Computed values

Calculations on SrCuN in I4/mmm with r2SCAN yield a volume of 18.3 Å³ per atom. In the lab, SrCuN (Pnma) shows a volume of 17.92 Å³/atom (diffraction).
With r2SCAN+rVV10, we obtain for AgAl2Cl7 in C2 a net magnetic moment of 0.00 μB per atom.
Calculations on half-Heusler zirconium nickel tin with r2SCAN yield a density of 7.81 g/cm³ and a cohesive energy of 5.29 eV/atom. In the lab, it shows a density of 7.81 g/cm³ (MgAgAs type, X-ray density, X-ray powder diffraction).
Calculations on SnTe in R3m with HSE06 yield a calculated least direct gap of 0.29 eV. Experiment gives SnTe (rock-salt, Fm-3m) a band gap of 0.3 eV (0 K, direct).
With HSE06, we obtain for ScZn3P3 in R3m a calculated band gap of 0.63 eV.
With r2SCAN, we obtain for Mn3Co6Sn2Sb in Immm a volume of 13.2 Å³ per atom.
With r2SCAN, we obtain for V6ReHg in Pm-3 a net magnetic moment of 0.00 μB per atom.
With r2SCAN, we obtain for YP5 in P21/m a volume of 20.5 Å³ per atom.
Calculations on Y5Pd4 in Cmcm with r2SCAN yield a net magnetic moment of 0.00 μB per atom.
With PBE, we obtain for WIrB in Pnma a bulk modulus of 266 GPa.
Calculations on La2ZnIrO6 in P21/c with r2SCAN yield a density of 8.32 g/cm³, an energy above competing phases of 12 meV/atom and a cohesive energy of 5.83 eV/atom.
Calculations on BaZr(BO3)2 in R-3m with r2SCANh yield a net magnetic moment of 0.00 μB per atom.
With r2SCAN+U+rVV10, we obtain for KMnO2 in Pmc21 a volume of 13.0 Å³ per atom.
Calculations on Li3Cr4O8 in R-3m with PBEsol+DMFT at 600 K yield a magnetic ions' share of the states at the poorer edge of the gap by DMFT, taken as 0 if there is no gap or a wide band sets it of 38 % and a mean lasting moment of the Cr atoms by DMFT of 2.7 μB.
Calculations on LaCoO3 in P63mc with PBE yield a net magnetic moment of 0.00 μB per atom. In experiments on LaCoO3 (phase not stated), the saturation moment per atom is 0.12 μB (10 K, tensile-strained epitaxial film on LSAT(110), magnetization curve).
Calculations on selenium diiodide in P42/mnm with optB86b-vdW yield a net magnetic moment of 0.00 μB per atom.
With r2SCAN, we obtain for LiCaSb in Pnma a volume of 24.6 Å³ per atom.
With DD-r2SCANH with spin-orbit coupling, we obtain for Sr2GeP4 in I-42d an excess of the least direct gap over the band gap by DD-r2SCANH of 0.03 eV.
Calculations on HTT La2NiO4 with r2SCAN linear response, Monte Carlo yield a Néel temperature by linear response of 259 K. In the lab, La2NiO4 (phase not stated) shows a Néel temperature of 325 K.
Calculations on famatinite Cu3SbS4 in I-42m with HSE06 yield a net magnetic moment of 0.00 μB per atom.
With HSEsol, we obtain for SrH2 in P6/mmm a calculated band gap of 0.00 eV.
With r2SCAN, we obtain for potassium auride in Pm-3m a formation energy of -0.30 eV per atom.
With r2SCAN+rVV10, we obtain for Mn2CrO6 in P42/mnm a calculated least direct gap of 0.60 eV.
With r2SCAN, we obtain for Zn2Ni3Co2Se7 in C2 a density of 5.51 g/cm³ and a cohesive energy of 3.56 eV/atom.
Calculations on Ba2LuPaO6 in Fm-3m with r2SCAN yield a density of 7.78 g/cm³, an energy above competing phases of -44 meV/atom and a cohesive energy of 6.81 eV/atom.
With r2SCAN, we obtain for c-zirconium(IV) nitride in I-43d a calculated least direct gap of 1.01 eV. As measured, it has a band gap of 1.6 eV (cubic (c-Zr3N4)).
Calculations on Na2Lu2FeO5 in P1 with r2SCAN+U yield a calculated least direct gap of 1.50 eV.
With r2SCAN, we obtain for EuRhCu4 in P-6m2 a formation energy of -0.18 eV per atom.
Calculations on ditantalum nitride in Pbcn (spin-restricted) with r2SCAN yield a volume of 13.3 Å³ per atom.
Calculations on TaMo2B2 in P4/mbm with PBE yield a density of 11.05 g/cm³, an energy above competing phases of 20 meV/atom, a cohesive energy of 7.19 eV/atom and a states at Fermi level of 0.45 per eV per atom.
With r2SCAN+U, we obtain for Ca3WO6 in P-31c a net magnetic moment of 0.00 μB per atom.
Calculations on LuTi2Se4 in C2/m with r2SCAN yield a largest atomic moment of 1.04 μB, a magnetisation of 0.00 T, a size of the spin polarisation at Fermi level of 0.0 % and a lead of parallel spins over the best other order of -4 meV per magnetic atom.